Simulation summary

Au2Pt2La5 (space group No. 64)
functional: r²SCAN
cell volume per atom: 27.9 Å^3/atom

NaRb2OBr (space group No. 123)
functional: r2SCAN+rVV10
cell volume per atom: 27.6 Å^3/atom

BiGa3(BO3)4 (space group R32)
functional: r²SCAN
cell volume per atom: 9.8 Å^3/atom

LaYPt2Ge4 (space group Immm)
functional: r²SCAN
cell volume per atom: 20.0 Å^3/atom

alpha-Li2Te2O5
functional: r2SCAN+rVV10
cell volume per atom: 13.5 Å^3/atom
experiment: volume 13.79 Å³/atom (diffraction)

TaZrMn2O8 (space group No. 65)
functional: r2SCAN+U
cell volume per atom: 11.1 Å^3/atom

C12H12N4S2 (space group P21/c)
functional: r2SCAN+rVV10
cell volume per atom: 10.2 Å^3/atom
experiment: volume 10.68 Å³/atom (100 K, diffraction)

Rb3LaV2O8 (space group P21/m)
functional: r²SCAN
cell volume per atom: 17.2 Å^3/atom

AlK2CsO3 (space group No. 12)
functional: r²SCAN
cell volume per atom: 18.9 Å^3/atom

Zn6Au5Pt (space group No. 71)
functional: r²SCAN
cell volume per atom: 15.4 Å^3/atom

In4Tl3NaI8 (space group No. 166)
functional: r2SCAN+rVV10
cell volume per atom: 40.5 Å^3/atom

AuPd3Te8 (space group No. 12)
functional: r2SCAN+rVV10
cell volume per atom: 24.8 Å^3/atom

NbTa (space group No. 65)
functional: r²SCAN
cell volume per atom: 18.0 Å^3/atom

CoVTi2 (space group No. 123)
functional: r²SCAN
cell volume per atom: 14.5 Å^3/atom

C4H16Cd2O15S (space group C2/c)
functional: r2SCAN+rVV10
cell volume per atom: 9.3 Å^3/atom
experiment: volume 10.06 Å³/atom (295 K, diffraction)

InCaGe (space group No. 12)
functional: r²SCAN
cell volume per atom: 24.5 Å^3/atom

AgNbAs2O8 (space group No. 164)
functional: r²SCAN
cell volume per atom: 13.9 Å^3/atom

Ga2NiFe4 (space group No. 166)
functional: r²SCAN
cell volume per atom: 12.1 Å^3/atom

H2TeO4 (space group No. 7)
functional: r2SCAN+rVV10
cell volume per atom: 9.5 Å^3/atom

C12H14N2O2S4 (space group No. 14)
functional: r2SCAN+rVV10
cell volume per atom: 10.6 Å^3/atom
experiment: volume 11.36 Å³/atom (296 K, diffraction)

CrSc3Rb3Te8 (space group No. 166)
functional: r2SCAN+rVV10
cell volume per atom: 34.3 Å^3/atom

ZnPt2Sc3 (space group No. 164)
functional: r²SCAN
cell volume per atom: 17.9 Å^3/atom

CoCa2Si2 (space group No. 12)
functional: r²SCAN
cell volume per atom: 19.9 Å^3/atom

AlCoCe3S7 (space group No. 173)
functional: r²SCAN
cell volume per atom: 21.8 Å^3/atom